{"compound": "ordered Hf0.5Ti0.5C", "space_group": "#166", "method": "DFT (r2SCAN)", "theoretical density [g/cc]": 9.17, "formation energy ΔEcp relative to the most competing phases [meV atom⁻¹]": 47, "E_coh per atom [eV atom⁻¹]": 7.55, "total density of states (TDOS) at EF [per eV per atom]": 0.12}
{"compound": "Ba3(AsO4)2", "space_group": "#166", "method": "derived from diffusion Monte Carlo on cohesion (with LDA's fixed nodes) and from the RPA on formation and cohesion (on r2SCAN's orbitals)", "RPA underestimation of the cohesive energy [eV atom⁻¹]": 0.21}
{"compound": "Fe2O(BO3) warwickite", "space_group": "#14", "method": "r2SCAN+U", "formation energy from the elements [eV atom⁻¹]": -1.99}
{"compound": "CaB2C6", "space_group": "Fmm2", "method": "DFT (r2SCAN)", "theoretical density [g/cc]": 2.17, "formation energy ΔEcp relative to the most competing phases [meV atom⁻¹]": 42, "E_coh per atom [eV atom⁻¹]": 6.89}
{"compound": "(110) D03 TaW3 surface", "method": "DFT (r2SCAN)", "work function Φ [eV]": 4.78}
{"compound": "Mg2SnSiP4", "space_group": "#82", "method": "DFT (r2SCAN)", "bulk elastic modulus [GPa]": 70}
{"compound": "YSb3Se6", "space_group": "#11", "method": "r2SCAN+rVV10", "mean atomic volume [Å3/atom]": 26.9}
{"compound": "WC-type ZrTe", "method": "DFT (r2SCAN)", "mean atomic volume [Å3/atom]": 24.3, "lab value": "volume = 23.68 Å³/atom (diffraction)"}